First-principles data

When ordered Bi₂Se₂.₅S₀.₅ in C2/m, No. 12 is calculated with r2SCAN+rVV10, the rigidity modulus is 20 GPa and the Young modulus is 51 GPa.

When In₃Te₂ in R3̄m, No. 166 is calculated with r2SCAN, the rms Fermi velocity is 4.81 10⁵ m/s, the a-axis plasma frequency is 2.56 eV, the plasma frequency along the b axis is 2.56 eV and the plasma frequency ωp along c is 0.70 eV.

When a (301)-oriented surface of V-phase Ti₄Ni₄Si₇ (spin polarization neglected) is calculated with r2SCAN, the surface formation energy is 2.0 J/m2.

When olivine-type LiScSiO₄ is calculated with r2SCAN+rVV10, the mean atomic volume is 11 Å³/atom. Experiment gives it a volume of 10.70 Å³/atom (diffraction).

When BaSb2O6 in P-31m (temperature: 300) is calculated with PBEsol, the largest principal value of the PBEsol BTE lattice thermal conductivity tensor at 300 K is 8.98 W/(m·K), the PBEsol-BTE mean phonon thermal conductivity at 300 K neglecting phonon-isotope scattering is 7.22 W/(m·K), the 4ph share of the total scattering rate of heat-carrying phonons in a PBEsol phonon BTE calculation at 300 K is 6.7 %, the mean free path at which the normalised cumulative κph reaches 0.5 at 300 K in PBEsol BTE calculations is 22.4 nm, the phonon thermal conductivity in the a direction at 300 K from the BTE with PBEsol force constants is 8.98 W/(m·K) and the BTE-calculated LTC parallel to the b axis at 300 K using the PBEsol functional is 8.98 W/(m·K).

When Ba₄TiSn₃Si₁₂O₃₆ in P312, No. 149 is calculated with r2SCAN, the D_calc is 4.01 g/cm^3, the decomposition energy (negative if stable) is 0 meV/atom and the atomization energy per atom is 6.20 eV/atom.

We ran HSE06 on wadeite-type Rb₂HfSi₃O₉ and found that its a-axis lattice thermal conductivity at 300 K (BTE, HSE06) is 1.51 W/(m·K), its lattice thermal conductivity along the b axis at 300 K from the Boltzmann transport equation with HSE06 is 1.51 W/(m·K), its lattice thermal conductivity along the c axis at 300 K (BTE, HSE06) is 1.89 W/(m·K), its phonon MFP at 50% of cumulative κL at 300 K from the HSE06 Boltzmann transport equation is 19.1 nm, its isotropic average of κl at 300 K in the absence of isotopic disorder (HSE06 Boltzmann transport calculation) is 1.65 W/(m·K) and its proportion of heat-carrying phonon scattering due to 4-phonon interactions at 300 K (Peierls-Boltzmann equation, HSE06 hybrid functional) is 20.1 %.

When Ba3Sc4O9 in R-3m is calculated with r2SCAN+rVV10, the incompressibility is 135 GPa.

We ran r2SCAN+rVV10 on Ca₄InO₅ in I4/m, No. 87 and found that its incompressibility is 120 GPa.

We ran r2SCAN+U with independent particles and r2SCAN+U's gap on Mg₈V₅O₁₆ in P1, No. 1 and found that its spread in the absorption edge across light polarizations is 0.25 eV, its electronic contribution to the relative permittivity at the independent-particle level is 4.89, its linear absorption coefficient at a wavelength of 589 nm is 0.89 per μm and its theoretical maximum solar cell efficiency for a film 50 nm thick is 4.2 %.

We ran HSE06+D3 on InSbS4 in P2/m (temperature: 300) and found that its highest principal lattice thermal conductivity at 300 K from the Peierls–Boltzmann equation with the HSE06 hybrid functional is 11.89 W/(m·K), its isotropic average of κl at 300 K in the absence of isotopic disorder (HSE06 Boltzmann transport calculation) is 8.43 W/(m·K), its proportion of heat-carrying phonon scattering due to 4-phonon interactions at 300 K (Peierls-Boltzmann equation, HSE06 hybrid functional) is 4.7 %, its phonon MFP at 50% of cumulative κL at 300 K from the HSE06 Boltzmann transport equation is 54.9 nm, its a-axis lattice thermal conductivity at 300 K (BTE, HSE06) is 10.94 W/(m·K) and its lattice thermal conductivity along the b axis at 300 K from the Boltzmann transport equation with HSE06 is 11.89 W/(m·K).

We ran r2SCAN with spin-orbit coupling on GaAl₂Te₃ in C2/m, No. 12 and found that its signed inversion gap at the r2SCAN level (positive if normal, negative if inverted) is 1.76 eV.

When HgCd3Te4 in I-42m is calculated with HSE06, the total magnetic moment per atom is 0.0 μB per atom.

We ran r2SCAN on Pb2TeS in R-3m and found that its total magnetic moment per atom is 0.0 μB per atom.

When InGeTe3 in P-31m is calculated with r2SCAN's bands fitted to HSE06's (with spin-orbit coupling), the HSE06+SOC band gap of the bands used is 0.78 eV.

When Cu₃Mg(OH)₆Cl₂ in R3̄m, No. 166 (temperature: 300, grain: 50) is calculated with Boltzmann equation in r2SCAN+U, the mean fractional linewidth ⟨Γ/ω⟩ at T = 300 K from the r2SCAN+U phonon Boltzmann equation is 3.32 % and the wave-like tunneling fraction of the lattice thermal conductivity at 300 K from the Boltzmann transport equation with r2SCAN+U is 5.75 %.